chalcopyrite AgGaTe2 by EV93 => calculated VBM–CBM gap 0.75 eV [experiment: band gap 1.32 eV]
BaMgGa3 (F222, No. 22) by hybrid DFT (HSE06) => V/N 23.9 Å^3/atom
NbRuIrCu (Pmmm, No. 47) by SCAN => E_form -0.25 eV/atom
Co3RhAs4 (Pm, No. 6) by optB88-vdW => V/N 14.5 Å^3/atom
rhombohedral perovskite KNbO3, +2% biaxial strain parallel to (11-20), zero out-of-plane strain by DFT (r2SCAN) => strain energy Es 8.582 meV/atom, half-trace of the in-plane stress tensor (compression negative) 4.908 GPa
BaAu2P2 (I4/mmm, No. 139) by PET-OMAD-S (machine-learned potential) => V/N 20.4 Å^3/atom
Co5Pd (P-3m1, No. 164), pressurized to 5 GPa by DFT-PBEsol => density of states within about 0.2 eV of the Fermi energy 1.072 states/eV per atom, DOS spin polarization near EF -69.96 %, highest spin moment of any atom 1.754 Bohr magnetons
MgCdSc8Zr2 (I4/mmm, No. 139), (110) in-plane biaxial strain of +1.6% by HISS => density of states within about 0.4 eV of the Fermi energy 0.980 states/eV per atom, strain energy Es 5.625 meV/atom, half-trace of the in-plane stress tensor (compression negative) 2.305 GPa